DFT results

Formula; Symmetry; System; Theory; Remark; Calculated smallest direct gap [eV]; measured
CaTiO3; R3m, No. 160; -; HSEsol; -; 4.500; CaTiO3 (orthorhombic perovskite, Pnma): smallest direct gap = 3.5 eV (Gamma-Gamma, approximate)
Cd2AsI; P3m1, No. 156; -; AM05; doubtful: the gap is so narrow that the bands may be crossed or inverted; 0.065; -
BaZrPb2Se7; Imma, No. 74; -; B3LYP; -; 0.837; -
CO2; Fd-3m; -; PBEsol+U; -; 4.046; -
Ca2NH; P-3m1, No. 164; -3% axial strain in the [0001] direction; DFT (PBEsol); -; 1.708; -
AlB3As4; Imm2; -; vdW-DF-cx; -; 0.647; -
YAl2N3; P-3m1, No. 164; at the lattice parameters of YSc2N3; optB88-vdW; -; 1.824; -
rhombohedral perovskite CsGeI3; -; -; GW (G0W0@PBE); -; 0.797; band gap = 1.6 eV
ordered Hf0.75Zr0.25O2; P-42m, No. 111; ε_biax = +2% in the (001) plane, all other strains zero; HSE06@PBE; -; 6.165; -
ordered In0.5Al0.5BN2; P3m1, No. 156; -; HSE06@PBE; -; 1.670; -
ordered In0.25Ga0.75N; Cm, No. 8; +1% biaxial strain parallel to (100); HSE06@PBE; -; 1.890; In0.25Ga0.75N (alloy, wurtzite, P63mc): band gap = 2.71 eV (film, spectroscopic ellipsometry)
SnSi5; P3m1, No. 156; -; HSE06 hybrid DFT; -; 1.074; -
InB7N8; Amm2, No. 38; under an applied pressure of 1 GPa; GFN1-xTB (tight binding); doubtful: it relaxed to a cell whose proportions differ from the given one's by over 8%; 0.678; -
ordered GaTe0.25Se0.25S0.5; P3m1, No. 156; ε_biax = +1.6% in the (0001) plane, all other strains zero; HSE06@PBE; -; 0.846; -
KYHf2O6; Amm2, No. 38; -; HSE06 hybrid DFT; -; 6.163; -
CuGaSe2; I-42d; on the lattice of CuGaS2; PBEsol+D3(BJ); -; 0.926; unstrained CuGaSe2 (chalcopyrite, I-42d): band gap = 1.68 eV (300 K)
MgH4O2Cl2; C2/m; +2.25% shear strain between [001] and [010]; HSE06 hybrid DFT; -; 6.907; -
In2AlPAs2; Cm, No. 8; under an applied pressure of 8 GPa; HSE06@PBE; -; 1.828; -
TlCl; F-43m; -; HSE06@PBE; -; 4.199; TlCl (Pm-3m): smallest direct gap = 3.42 eV
MgZn2O3; P3m1, No. 156; at the lattice parameters of CdZn2O3; DFT (PBE); -; 1.139; MgZn2O3 (alloy, P63mc): band gap = 3.99 eV (film, optical transmission)
ordered In0.375Al0.625P; P3m1, No. 156; -; DFT-LDA; -; 1.260; -
ordered Ag2Se0.5Te0.5; Pc, No. 7; -; DFT-LDA; doubtful: the gap is so narrow that the bands may be crossed or inverted; 0.393; -
TiSnS4; -; two-dimensional crystal, ε_biax = +1.2% in plane; WC; doubtful: the gap is so narrow that the bands may be crossed or inverted; 0.638; -
ordered Hf0.5Ti0.5O2; P-421m, No. 113; ε_biax = +2.4% in the (001) plane, all other strains zero; DFT (PBEsol); -; 2.486; -